Calculated properties

* monoclinic TlIO$_{7}$Se (P2$_{1}$): r2SCAN+rVV10 average volume per atom 14.2 Å³ per atom
* tetragonal MgBaPF (P4/nmm): DFT-HSE06 average volume per atom 22.2 Å³ per atom
* Li2ScGe2 (I4/mmm): DFT-r2SCAN average volume per atom 17.1 Å³ per atom
* Nb2SiS4F3 (Cm): vdW-DF3-opt2 average volume per atom 20.1 Å³ per atom
* rhombohedral Ta$_{7}$IrLaK$_{7}$O$_{24}$ (R3m): r2SCANh average volume per atom 12.6 Å³ per atom
* ZnGeAs2 (Pmc21): DFT-r2SCAN average volume per atom 22.5 Å³ per atom; vs experiment: ZnGeAs2 (I-42d): volume 22.40 Å³/atom (diffraction)
* tetragonal AlLiC (P4/nmm), no spin: DFT-r2SCAN average volume per atom 10.9 Å³ per atom
* triclinic AlGa$_{2}$ZnGeN$_{5}$ (P1): r2SCANh average volume per atom 11.1 Å³ per atom